Formula, Space group, System, Method, Remark, Result, experiment
potassium aluminum tetrafluoride (KAlF4), -, "slab cut parallel to the (100) plane, thickness ≈ 7 Å, indices referred to the ordered cell", r²SCAN, -, CBM depth below vacuum 2.03 eV, -
ScInAl2N4, "P2/m, #10", -, GGA-PBE, -, computed largest spacing between adjacent energy levels near the Fermi level 1.858 eV; computed ε(lowest unoccupied) − ε(highest occupied) 1.858 eV, -
VMoN2(11-20) surface, "P63/mmc, #194", 5.6 Å thick film, GGA-PBE, doubtful: it includes the strain energy of another functional's geometry, surface energy γ 2.62 J m⁻², -
HfTa3C4, R-3m, "neutral Hf vacancy, 32-atom cell", optB88-vdW, -, density of states within about 0.4 eV of the Fermi energy 0.286 states/eV per atom, -
scheelite lutetium orthovanadate(001) surface, -, 8.2 Å thick film, vdW-DF2, -, computed direct band gap 2.553 eV, bulk LuVO4 (I41/amd): band gap = 3.76 eV (optical absorption)
HgIn2Te4, "I-42m, #121", -, WC, -, compression modulus 33 GPa, "bulk modulus = 29.9 GPa (defect stannite, single crystal, ultrasonic pulse superposition)"
Ti2NbMoN4, "P-3m1, #164", "tungsten dopant on a molybdenum site (W_{Mo}), on 1 of 4 sublattice sites", r²SCAN, -, density of states within about 0.4 eV of the Fermi energy 0.567 states/eV per atom, -
GeBi2Te4, -, sheet, r²SCAN, doubtful, valence band maximum below the vacuum level 4.76 eV, -
InGaAl2Sb4, "Pm, #6", "neutral vacant indium site (Va_{In}), 32-site supercell", GGA-PBEsol, -, average nearest-neighbor outward relaxation at the defect site -0.462 Å; maximum change in position of a host atom 0.504 Å, -
strontium disilicide (SrSi2), "P4132, #213", "aluminum dopant on a silicon site (Al_{Si}), on 1 of 16 sublattice sites", GGA-PBE, doubtful, substitutional energy 0.10 eV, -
Na3In2CoO6, C2/m, "(010) surface, 4.7 Å film", PBEsol+U, doubtful: it includes the strain energy of another functional's geometry, surface energy γ 1.40 J m⁻², -
HfTiMo2C4(010) surface, "C2/m, #12", 7.8 Å thick film, GGA-PBE, -, surface energy γ 2.95 J m⁻², -